Computed values

At the HSE06+D3 level, ZrP2O6H2 (P-3m1) ((0001)-plane biaxial strain: -0.8%) shows an average volume per atom of 12.8 Å³/atom. Experiment gives unstrained ZrP2O6H2 (P-3m1) a volume of 12.89 Å³/atom (diffraction).